## AuS₂Br in C222₁
vdW-DF3-opt2 results
theoretical electronic band gap: 0.89 eV

## Y₆Bi₁₇CrO₃₆ in P1
r2SCANh results
theoretical electronic band gap: 3.11 eV

## YSb₃Te₆ in P2₁/m
DFT-HSE06 results
theoretical electronic band gap: 0.70 eV

## zinc blende gallium arsenide in F4̄3m
DD-r2SCANH with spin-orbit coupling results
theoretical electronic band gap: 1.36 eV
experiment: band gap = 1.43 eV (sphalerite, at Γ)

## PtIn6Ga2O8 in Fm-3m
an optimally tuned hybrid with spin-orbit coupling results
theoretical electronic band gap: 1.79 eV

## Zr₃SnO₈ in P2
an optimally tuned hybrid with spin-orbit coupling results
theoretical electronic band gap: 5.83 eV

## tin sesquioxide in P2₁/c
DFT-HSE06 results
theoretical electronic band gap: 2.58 eV

## AgCu₇P₈N₁₆ in I4̄
B3LYP results
theoretical electronic band gap: 4.00 eV

## Mg₈Cd₇SnTe₄Se₁₂ in P1
HSEsol results
theoretical electronic band gap: 1.44 eV

## beta-SnS in Cmcm
DFT-HSE06 results
theoretical electronic band gap: 0.58 eV
experiment: SnS (orthorhombic (GeS-type, Pnma)): band gap = 1.16 eV (single crystal, 20 K, x-polarised optical absorption)

## Mg₁₆HfSn₁₅P₃₂ in I4̄
r2SCANh results
theoretical electronic band gap: 2.24 eV

## Ba7CaW16O48 in C2/m
r2SCAN+U results
theoretical electronic band gap: 1.83 eV

## rock salt yttrium bismuthide in Fm3̄m
DFT-HSE06 results
theoretical electronic band gap: 0.00 eV
experiment: band gap = 0 eV (metallic, no gap)

## CuAu-ordered Ga₀.₅Al₀.₅As in P4̄m2
DFT-r2SCAN results
theoretical electronic band gap: 1.45 eV

## beta-vanadium pentoxide
DFT-HSE06 results
theoretical electronic band gap: 2.89 eV
experiment: V2O5 (orthorhombic, Pmmn): optical gap = 2.2 eV (single crystal, optical absorption edge)

## ordered Mg₀.₇₅Zn₀.₂₅S in Pmn2₁
DFT-HSE06 results
theoretical electronic band gap: 4.25 eV

## Ag₈Cd₃Sn₄VSe₁₂S₄ in Cm
DFT-HSE06 results
theoretical electronic band gap: 0.53 eV

## ZnIn₂GeN₄ in Pmn2₁
DFT-HSE06 results
theoretical electronic band gap: 1.74 eV

## cadmium tetraphosphide in P2₁/c
DFT-HSE06 results
theoretical electronic band gap: 0.95 eV
experiment: band gap = 1.0 eV (monoclinic)

## LiSi₂P₃ in Cc
DFT-HSE06 results
theoretical electronic band gap: 1.46 eV

## NdDyTe2 in R-3m
r2SCAN+rVV10 results
remark: 4f levels left out
theoretical electronic band gap: 0.00 eV

## Mg₁₆OS₁₅ in I4̄3m
r2SCANh results
theoretical electronic band gap: 4.25 eV

## SiTeS in P2₁/c
r2SCAN+rVV10 results
theoretical electronic band gap: 1.74 eV

## CaZn₂Te₃ in Cc
DD-RSH-CAM with spin-orbit coupling results
theoretical electronic band gap: 2.75 eV